Computed values

Within PBE, a two-dimensional (2D) nanosheet of HfSe₂ is found to have an E_vac − E_CBM of 4.94 eV.
The (001) surface of NaO₃Cl (space group No. 11) (slab thickness = 12.4 Å) was studied in PBEsol, where its average nearest-neighbor distance ⟨dNN⟩ equals 1.700 Å, its geometric slab thickness excluding atomic radii equals 11.42 Å and its shortest interatomic distance d_min equals 1.480 Å.
Experiment gives In (I4/mmm) a mean surface energy of 0.674 J/m² (high temperature, near melting point). Within optB88-vdW, the (110) surface of In (space group Im-3m) (8.1 Å film) is found to have a surface energy σ of 0.43 J m-2.
Neutral antisite Te on the S sublattice in Pb₄SSe₂Te (space group No. 25) (32-atom supercell, elemental reference states) was studied in PET-OMat-S (machine-learned potential), where its E_f equals 0.15 eV.
A neutral vacant Pd site in FePd (space group No. 166) (32-atom supercell, Fe-rich conditions) was studied in SevenNet-l3i5 (machine-learned potential), where its E_f equals 1.41 eV.
WMoPt2 (space group Pmm2) was studied in rev-vdW-DF2, where its formation energy per atom equals -0.33 eV/atom.
AuAg₂ (space group No. 164) was studied in EAM (force field), where its volume equals 16.9 Å³/atom.
Within PBE, ZrWN₂O₂ (space group No. 7) is found to have a static k value of 34.2.
A two-dimensional (2D) nanosheet of InAlSTe₂ was studied in WC, where its D(E) averaged from about 0.4 eV below to about 0.4 eV above EF equals 0.305 states/eV per atom.
A neutral Sb self-interstitial in Rb₄FeSbCl₁₂ (space group No. 123) (calculated in a cell of 36 atoms) was studied in PBE, where its D(E) averaged from about 0.4 eV below to about 0.4 eV above EF equals 0.211 states/eV per atom, its spin polarization P close to the Fermi level equals -2.28 %, its net spin magnetization integrated over the cell equals 9.542 Bohr magnetons and its maximum atom-resolved spin moment equals 3.778 Bohr magnetons.
Within r2SCAN, the (100) surface of InGaAlSb₃ (space group No. 44) (slab thickness = 11.1 Å) (remark: doubtful: it includes the strain energy of another functional's geometry) is found to have a surface energy σ of 0.54 J m-2.
Within MACE-MPA-0 (machine-learned potential), a neutral Sr vacancy in Sr2TiSnO6 (space group C2/m) (30-atom cell, from the pure elements) is found to have an E_f of 8.26 eV.
Within PBEsol, ScBC (space group No. 194) is found to have a D(E) averaged from about 0.2 eV below to about 0.2 eV above EF of 0.122 states/eV per atom.
A neutral vacant C site in a sheet of GeC (calculated in a cell of 32 atoms) was studied in PBE, where its out-of-plane distance between the outermost atoms equals 0.000 Å, its average outward displacement of the defect's nearest neighbors equals -0.086 Å and its maximum change in position of a host atom equals 0.086 Å.
Within PBEsol, a neutral Bi self-interstitial in CaZn₂AsBi (space group No. 156) (calculated in a cell of 30 atoms) is found to have a D(E) averaged from about 0.4 eV below to about 0.4 eV above EF of 0.178 states/eV per atom.
The (10-10) surface of AlN (slab thickness = 16.2 Å) was studied in LDA (remark: doubtful: it includes the strain energy of another functional's geometry), where its surface energy σ equals 2.44 J m-2.
β-Ge₃N₄ was studied in HSE06@PBE, where its theoretical E_gap equals 3.13 eV.
As measured, AlTaO4 (Pbcn) has a volume of 10.06 Å³/atom (diffraction). Within r2SCAN, AlTaO4 (space group Pbcn) is found to have a volume of 10.0 Å³/atom.
Within SevenNet-l3i5 (machine-learned potential), TaNbB₄ (space group No. 71) is found to have a volume of 9.3 Å³/atom.
Within PBE, a neutral vacant Ti site in TiN (32-atom supercell, N-rich conditions) is found to have an E_f of -0.07 eV.
Within PW91, the (100) surface of Mg2CaSn2S5 (space group I4/mmm) (4.0 Å film) (remark: doubtful: it includes the strain energy of another functional's geometry) is found to have a surface energy σ of 0.36 J m-2.
A neutral vacant Li site in Na₂Li₂Ba₃SrH₁₂ (space group No. 115) (calculated in a cell of 40 atoms) was studied in PBE, where its theoretical largest energy gap near the Fermi level equals 1.963 eV and its theoretical ε(lowest unoccupied) − ε(highest occupied) equals 0.000 eV.
Within SevenNet-0 (machine-learned potential), HfZrO4 (space group Pban) is found to have a volume of 11.5 Å³/atom.
Within WC, neutral B in an interstitial position in Au (27-atom supercell, elemental reference states) (remark: doubtful: it includes the strain energy of another functional's geometry) is found to have an E_f of 1.16 eV.